First-principles data

compound, space group, case, theory, remark, result, expt.
InGa₅Bi₆, "P3m1, trigonal", "-3% biaxial strain in (0001), no Poisson relaxation", GGA-PBEsol, -, lowest q = 0 optical phonon frequency ν_opt (minus sign if imaginary) 16.12 1/cm, -
ScAgO, P4/nmm, -, PBEsol+SOC, -, density of states within about 0.2 eV of the Fermi energy 0.234 states/eV per atom, -
hexagonal Y₂O₃, "P3̄m1, trigonal", -, GGA-PBEsol, without LO-TO splitting, highest Γ-point phonon frequency 504 1/cm, "Y2O3 (Ia-3): highest zone-centre phonon 592 cm⁻¹ (powder, Raman)"
MoCu₃, "Pmmn, orthorhombic", constrained to the MoNi₃ lattice, EAM (force field), doubtful: it relaxed to a cell whose proportions differ from the given one's by over 8%; without LO-TO splitting, highest Γ-point phonon frequency 309 1/cm, -
Ca4SnP, P4/mmm, -, MS2, -, volume per atom 30.9 Å³/atom, -
PtPdAgAl, "P4mm, tetragonal", -, MS-PBEl, -, volume per atom 15.0 Å³/atom, -
Ba2AlNbO6, Fm-3m, -, GGA-PBEsol, -, bulk modulus B 173 GPa, -
MgLu₃Y₂, "P4/mmm, tetragonal", -, HSE, without LO-TO splitting, highest Γ-point phonon frequency 207 1/cm, -